crystal	space group	case	theory	remark	result	measured
indium monosulfide	-	2D sheet, both in-plane lattice constants changed by +1.6%	DFT-PBE	-	calculated bandgap energy 1.7 eV	-
Sn₂TiGeO₈	Cmm2	-	DFT (LDA)	-	electron effective mass m* 0.95 m₀	-
W₂InCuO₈	P2	-	DFT-PBEsol	-	mean atomic volume 12 Å³ per atom	W2InCuO8 (C2/c): volume 11.68 Å³/atom (diffraction)
SiGe	P6₃/mmc	-	DFT-r2SCAN	doubtful: it includes the strain energy of another functional's geometry	energy relative to the P3̄m1 phase 439.2 meV atom⁻¹	-
Zn₂CdMg₂Te₅	Imm2	+0.75% equibiaxial strain in (010)	DFT-r2SCAN	-	a 4.502 Å; b-axis lattice constant 4.446 Å; cell parameter along the c axis 32.16 Å; density 4.796 g/cm3; average nearest-neighbor distance 2.738 Å; shortest Te–neighbor distance in the first coordination shell 2.678 Å	-
HgCd₃Te₄	Cm	(100) plane strained biaxially by +2%, remaining dimensions unchanged	DFT-PBEsol	-	half-trace of the in-plane stress tensor (compression negative) 1.742 GPa	-
Ni₂Co₃Si₁₀	C2/m	-1.5% [010] uniaxial strain	DFT-PBE	-	calculated bandgap energy 0.0 eV	-
Sr₄SSe₃	R3̄m	-0.5% [112̄0] uniaxial strain	DFT-PBE	-	m_h* (harmonic average over directions) 0.464 m₀; strain energy E_s 0.170 meV atom⁻¹; uniaxial stress (tension positive) -0.317 GPa	-
Ca7Mn4Ga13	Pm	-	DFT-PBE	-	highest spin magnetic moment among all atomic sites 3.290 μ_B	-
Ga₃P₂As	P3m1	in the unit cell of Al₃P₂As	DFT (LDA)	-	lowest q = 0 optical phonon frequency ν_opt (minus sign if imaginary) 63.53 cm-1	-
LaScAl2O6	R32	-	DFT (LDA)	-	calculated smallest direct gap 3.798 eV	-
Nb₃Sr₂BaO₉	P3̄m1	-	DFT (LDA)	doubtful: it includes the strain energy of another functional's geometry	formation energy -3.2 eV per atom	-
GeScSbTe4	I-4m2	-	DFT-PBE	-	formation energy -0.4 eV per atom	-
CrCuK₄S₄	I222	-1% equibiaxial strain in (001)	PET-OMat-S (machine-learned potential)	-	strain energy E_s 0.815 meV atom⁻¹; half-trace of the in-plane stress tensor (compression negative) -0.492 GPa	-
Mo₃HfN₄	C2/m	-	DFT (LDA)	doubtful: it includes the strain energy of another functional's geometry	formation energy -1.1 eV per atom	-
Sn2SSe	R-3m	-	DFT-PBEsol	-	single-crystal elastic constant C44 52.72 GPa; Poisson's ratio from the Hill-averaged bulk and shear moduli 0.265; polycrystalline P-wave velocity 4.278 km/s; aggregate shear-wave velocity V_S 2.420 km/s; Debye temperature from elastic constants 271.9 K	-